First-principles data

LDA run on diamond cubic Si [Fd-3m], neutral F interstitial, 32-atom cell finished: calculated widest gap near the Fermi level = 0.356 eV, calculated gap between filled and empty levels = 0.000 eV; vs measured: undoped Si (cubic, Fd-3m): band gap = 1.12 eV (298 K)
SevenNet-0 (machine-learned potential) run on (111)-oriented CrAu₃ surface [Pm-3m, No. 221], thickness t = 4.7 Å finished: surface energy = 0.71 J/m²
PBE+D3(BJ) run on 1T-SnSSe, at a (0001) biaxial strain of +0.75% finished: calculated widest gap near the Fermi level = 0.672 eV, calculated gap between filled and empty levels = 0.672 eV; vs measured: SnSSe (alloy, P-3m1): band gap = 1.59 eV (nanostructure, diffuse reflectance)
PBEsol+D3(BJ) run on (11-20)-oriented AlBN₂ surface [R3m, No. 160], thickness t = 5.7 Å finished: electron affinity = 2.66 eV
LDA run on HCdOCl [P63mc], (11-20) surface, 3.7 Å film (remark: doubtful: it includes the strain energy of another functional's geometry) finished: surface energy = 0.47 J/m²
PET-OMat-S (machine-learned potential) run on W₃GeSi₅ [Fmm2, No. 42] finished: lowest optical phonon at the zone centre (negative if imaginary) = 122.0 cm⁻¹
PBEsol run on Ga₃AsSb₂ [P3m1, No. 156] (remark: doubtful) finished: density of states within about 0.4 eV of the Fermi level = 0.059 states/eV per atom
PBEsol run on (110)-oriented Fe₃MnPtNi surface [P4mm, No. 99], thickness t = 3.6 Å finished: mean distance to the nearest neighbour = 2.419 Å, distance between the film's outermost nuclei = 1.980 Å, shortest distance between two atoms = 2.318 Å
r2SCAN+rVV10 run on Ca6BiSiN2 [Fm-3m], neutral Bi-on-Si antisite, 40-atom cell, from the pure elements (remark: doubtful: it includes the strain energy of another functional's geometry) finished: formation energy = -2.54 eV
r2SCAN+D3(BJ) run on Sb₃GaSe₂S₂Te₂ [Cm, No. 8] finished: formation energy = -0.27 eV per atom
r2SCAN run on (11-20)-oriented Ga₂AlAs₃ surface [P3m1, No. 156], thickness t = 6.0 Å finished: ionization energy = 5.40 eV
PBE run on (100)-oriented Al₅N₃As₂ surface [I-4m2, No. 119], thickness t = 7.1 Å finished: density of states within about 0.2 eV of the Fermi level = 0.051 states/eV per atom
MACE-MPA-0+D3(BJ) (machine-learned potential) run on ZnSnBr6, Al substituting for Sn in a sheet, 1 in 4 finished: substitution energy = -0.85 eV
PBEsol run on CaCl2-type calcium dibromide, Se-for-Br substitution (SeBr), 1/16 substitution finished: calculated widest gap near the Fermi level = 3.204 eV, calculated gap between filled and empty levels = 0.738 eV
r2SCAN+D3(BJ) run on Sb4S3Se3 [P2/m], sheet, 3 layers finished: ionization energy = 5.41 eV
MACE-MPA-0 (machine-learned potential) run on Na₂MgSeS [I2₁2₁2₁, No. 24] finished: formation energy = -1.11 eV per atom
rSCAN run on (0001)-oriented corundum-type indium sesquioxide surface [R-3c, No. 167], thickness t = 9.6 Å finished: ionization energy = 6.70 eV; vs measured: In2O3 (Ia-3): ionisation energy = 8.15 eV
PBEsol run on (11-20)-oriented ordered Sn₀.₂₅Si₀.₇₅ surface [R3m, No. 160], H-passivated thin film, t = 6.1 Å finished: electron affinity = 3.29 eV
PBE+D3(BJ) run on 4H-tin(IV) sulfide [P6₃mc, No. 186], nanosheet, 3L finished: mean distance to the nearest neighbour = 2.580 Å, height between the outermost atoms = 14.67 Å, mean spacing of the layers = 5.852 Å
SCAN run on lanthanum lutetium oxide, film with its surfaces parallel to the (11-20) planes, ~8 Å thick, indexed on the ordered crystal's axes finished: ionization energy = 4.39 eV
r2SCAN run on (001)-oriented rock-salt indium(III) phosphide surface, thickness t = 13.6 Å finished: work function = 4.72 eV; vs measured: InP (zincblende, F-43m): work function = 4.65 eV
PBEsol run on (11-20)-oriented caesium dichloroiodide surface [R-3m, No. 166], thickness t = 12.0 Å (remark: doubtful: it includes the strain energy of another functional's geometry) finished: surface energy = 0.06 J/m²
optB86b-vdW run on (0001)-oriented hexagonal germanium oxide surface, thickness t = 5.8 Å (remark: doubtful: it includes the strain energy of another functional's geometry) finished: surface energy = 1.74 J/m²
PBE run on (110)-oriented LiCrRu₂ surface [Fm-3m, No. 225], thickness t = 6.2 Å (remark: doubtful) finished: mean distance to the nearest neighbour = 2.471 Å, distance between the film's outermost nuclei = 6.181 Å, shortest distance between two atoms = 2.371 Å
PBEsol run on CsTlTiF₆ [P3m1, No. 156] (remark: doubtful: the cell and its end members may not have kept one structure) finished: energy of mixing from Tl2TiF6 and Cs2TiF6 in the P-3m1 structure = 4.406 meV/atom
PBEsol run on tantalum(V) oxide [Pbam, No. 55], neutral Ta self-interstitial (Taᵢ), 28-atom host supercell finished: net spin moment of the cell = 0.921 μB, largest spin moment on one atom = 0.237 μB
LDA run on 2H-niobium disulphide, nanosheet, 2L finished: density of states within about 0.2 eV of the Fermi level = 0.905 states/eV per atom
PET-OMat-S (machine-learned potential) run on CrAu4 [I4/m], (110) surface, 9.3 Å film finished: surface energy = 1.04 J/m²
HSEsol run on GeSi2 [P3m1] finished: calculated smallest direct gap = 1.909 eV
PET-MAD-S 1.6 (machine-learned potential) run on Ge₂Si₃C₃Sn₂ [R3m, No. 160] finished: bulk modulus = 116 GPa
LDA run on ordered VTa₀.₅Nb₀.₅S₄ [Immm, No. 71] finished: density of states within about 0.4 eV of the Fermi level = 0.645 states/eV per atom
PBEsol run on tetragonal silver indium diselenide, neutral In self-interstitial (Inᵢ), 32-atom supercell, referenced to the pure elements (remark: doubtful) finished: formation energy = 1.45 eV